First-principles data

Crystal  Symmetry  Case  experimental value  Theory  Remark  Result
BaSn(BO3)2  R-3, #148  -  -  r2SCANh  -  energy of formation -2.62 eV per atom
Li2Mn2O5  C2  -  -  r2SCAN+U  -  volume 9.0 Å³ per atom
manganese(III) bromide (MnBr3)  P-31m, #162  -  -  r²SCAN  -  volume 30.8 Å³ per atom
Cs2AuSn  I-42m, #121  -  -  r²SCAN  -  density 4.62 g/cm³; energy above competing phases 56 meV/atom; cohesive energy 2.35 eV/atom
Li4PtN2  Immm  -  -  r²SCAN  -  volume 13.0 Å³ per atom
Cs4CrS5  Cc  -  -  GGA-PBE  -  density 2.99 g/cm³; energy above competing phases -18 meV/atom; cohesive energy 3.20 eV/atom
Zn2MnO3  Cmc2_1, #36  -  -  r²SCAN  -  largest atomic moment 3.96 μB; magnetisation 0.00 T; lead of parallel spins over the best other order -51 meV per magnetic atom
Co2TeSe  P4mm, #99  -  -  r2SCAN+rVV10  -  largest atomic moment 1.56 μB; magnetisation 0.00 T; size of the spin polarisation at Fermi level 0.0 %; lead of parallel spins over the best other order -26 meV per magnetic atom
Ca3CdPb2  P4/nmm, #129  -  -  r²SCAN  -  net moment 0.00 μB per atom
ScZnGa  Pnma, #62  -  -  r²SCAN  the magnetic order is undecided  net moment 0.06 μB per atom
CsAgBr3  I4/mmm, #139  -  -  r2SCAN+rVV10  -  density 5.13 g/cm³; cohesive energy 2.78 eV/atom; states at Fermi level 0.216 per eV per atom
LiBiO2  Ibam  -  volume 14.51 Å³/atom (diffraction)  r2SCAN+rVV10  -  volume 14.3 Å³ per atom
CsTcO(OH)F2  P2_1/m, #11  -  -  r²SCAN  -  volume 16.1 Å³ per atom
K4PtSe5  Pmm2  -  -  HSE  -  calculated band gap 1.86 eV
Pd2SBr2  I41/amd  -  -  r2SCAN+rVV10  -  density 4.70 g/cm³; energy above competing phases 62 meV/atom; cohesive energy 3.35 eV/atom
Ni3In  P63/mmc  -  -  r²SCAN  -  volume 12.7 Å³ per atom
Na2MnBr4  Cmmm, #65  -  -  r2SCAN+U+rVV10  -  volume 27.7 Å³ per atom
TiVCl6  Pnn2, #34  -  -  GGA-PBE  -  energy of formation -1.46 eV per atom
CsUO3Cl  P2_1/m, #11  -  -  GGA-PBE  -  net moment 0.00 μB per atom
Cs2TaO2N  Cmcm, #63  -  -  r²SCAN  -  volume 21.4 Å³ per atom
La2Ni2I  C2/m, #12  spin-paired calculation  -  r²SCAN  -  density 6.53 g/cm³; cohesive energy 4.43 eV/atom; states at Fermi level 0.64 per eV per atom
Mn2BrCl3  P2_1, #4  -  -  r2SCAN+U+rVV10  -  volume 23.1 Å³ per atom
Ta2Ru3Pd3  Pmmm  -  -  r²SCAN  -  density 13.84 g/cm³; energy above competing phases 52 meV/atom; cohesive energy 6.21 eV/atom; states at Fermi level 0.61 per eV per atom
ScZrPt2  Amm2, #38  -  -  r²SCAN  -  density 11.60 g/cm³; energy above competing phases 21 meV/atom; cohesive energy 6.51 eV/atom; states at Fermi level 0.59 per eV per atom
CoPa2O6  P-3m1, #164  -  -  r2SCAN+U  -  largest atomic moment 2.66 μB; magnetisation 0.00 T; lead of parallel spins over the best other order -1 meV per magnetic atom
BaRu4B4  P4_2/n, #86  -  -  GGA-PBE  -  density 8.17 g/cm³; energy above competing phases 48 meV/atom; cohesive energy 6.23 eV/atom; states at Fermi level 0.81 per eV per atom
Gd2Mg7Ru  P4/mmm, #123  -  -  r²SCAN  the magnetic order is undecided  largest atomic moment 7.12 μB; magnetisation 0.71 T; size of the spin polarisation at Fermi level 11 %; lead of parallel spins over the best other order 0.0 meV per magnetic atom
CsAlVF6  Imma, #74  -  -  r2SCAN+U  -  energy of formation -3.48 eV per atom
Ti7Ga5  P4/mmm  -  -  r²SCAN  -  net moment 0.00 μB per atom
YFeS2  I4_122, #98  -  -  r²SCAN  -  largest atomic moment 2.90 μB; magnetisation 0.00 T
Hg2PtF6  R-3, #148  -  -  HSE  -  net moment 0.00 μB per atom
MgIrSn3  P3_121, #152  -  -  GGA-PBE  -  density 8.23 g/cm³; energy above competing phases 10 meV/atom; cohesive energy 3.91 eV/atom; states at Fermi level 0.31 per eV per atom